DFT results

HSE06 hybrid DFT run on Ta2Nb4Si5 (C2/c), neutral Nb vacancy (16-fold site), 44-atom cell, from the pure elements (remark: doubtful: it includes the strain energy of another functional's geometry) finished: ΔEf = 3.3 eV
DD-r²SCANH run on M-yttrium tantalate (C2/c, No. 15), palladium-for-yttrium substitution (Pd_Y), 1 of 4 replaced finished: calculated widest band gap in the vicinity of the Fermi level = 2.840 eV, calculated ε(lowest unoccupied) − ε(highest occupied) = 2.840 eV, total spin moment ms of the cell = 1 μ_B, largest on-site spin moment = 0.694 μ_B; vs expt.: undoped YTaO4 (C2/c): band gap 5.0 eV (transmittance)